Simulation summary

Rb2Cu2TiS4 (space group P42/mcm)
functional: B3LYP
lattice parameter a: 5.757 Å
length of lattice vector c: 13.580 Å
expt.: a = 5.605, c = 13.154 Å (153 K, X-ray diffraction)